{"compound": "PdO2F2", "space_group": "#2", "system": "+2.4% biaxial strain in the (100) plane", "method": "LDA", "reciprocal of the direction-averaged inverse hole effective mass [m_e]": 2.908}
{"compound": "MgIn2O4", "space_group": "Cmce", "method": "r2SCAN", "reciprocal of the direction-averaged inverse hole effective mass [m_e]": 0.691}
{"compound": "C4MnNS5", "space_group": "#15", "system": "at 2 GPa", "method": "r2SCAN+rVV10", "reciprocal of the direction-averaged inverse hole effective mass [m_e]": 1.299}
{"compound": "KFeSe2", "space_group": "#15", "system": "+1.5% biaxial strain in the (001) plane", "method": "PBEsol", "reciprocal of the direction-averaged inverse hole effective mass [m_e]": 0.972, "highest spin magnetic moment among all atomic sites [μ_B]": 2.707, "strain energy E_s [meV/atom]": 1.183, "⟨σ_∥⟩ (tension positive) [GPa]": 0.542, "observed": "unstrained KFeSe2 (C2/c): ordered moment 3 μB (powder, for Fe, neutron diffraction)"}
{"compound": "Li2ZrBr6", "space_group": "#162", "method": "TASK", "reciprocal of the direction-averaged inverse hole effective mass [m_e]": 1.165}
{"compound": "Al2TeS4", "space_group": "#12", "system": "+4.5% shear strain between [010] and [100]", "method": "rMS-RPBEl", "reciprocal of the direction-averaged inverse hole effective mass [m_e]": 1.040}
{"compound": "CdMgSeTe", "space_group": "#160", "method": "SG4", "reciprocal of the direction-averaged inverse hole effective mass [m_e]": 0.252}
{"compound": "C5H11NO2", "space_group": "#14", "system": "at 6 GPa", "method": "r2SCAN+D3(BJ)-ATM", "remark": "doubtful", "reciprocal of the direction-averaged inverse hole effective mass [m_e]": 3.240}
{"compound": "C7H8N4Se", "space_group": "#4", "method": "r2SCAN+D3(BJ)", "remark": "doubtful: two programs disagree under rVV10", "reciprocal of the direction-averaged inverse hole effective mass [m_e]": 3.349}
{"compound": "Cs2NaGaBr6", "space_group": "Fm-3m", "system": "on the lattice of Cs2NaInBr6", "method": "HSE06", "remark": "doubtful", "reciprocal of the direction-averaged inverse hole effective mass [m_e]": 1.485}
{"compound": "Kr", "space_group": "#229", "method": "rSCAN", "remark": "doubtful", "reciprocal of the direction-averaged inverse hole effective mass [m_e]": 2.955}
{"compound": "HfZr2S3Se3", "space_group": "#8", "system": "+0.8% biaxial strain in the (001) plane", "method": "HLE16", "reciprocal of the direction-averaged inverse hole effective mass [m_e]": 0.991}
{"compound": "GaAl3N4", "space_group": "#12", "method": "WC", "remark": "doubtful", "reciprocal of the direction-averaged inverse hole effective mass [m_e]": 0.797}
{"compound": "Pb2Cd4Se3Te3", "space_group": "#8", "system": "at 3 GPa", "method": "r2SCAN-L", "reciprocal of the direction-averaged inverse hole effective mass [m_e]": 0.711}
{"compound": "C5H5NO3S", "space_group": "#14", "system": "at 2 GPa", "method": "TASK", "remark": "doubtful", "reciprocal of the direction-averaged inverse hole effective mass [m_e]": 8.566}
{"compound": "MgZnO2", "space_group": "#8", "system": "+0.8% biaxial strain in the (001) plane", "method": "r2SCAN", "remark": "doubtful", "reciprocal of the direction-averaged inverse hole effective mass [m_e]": 1.029}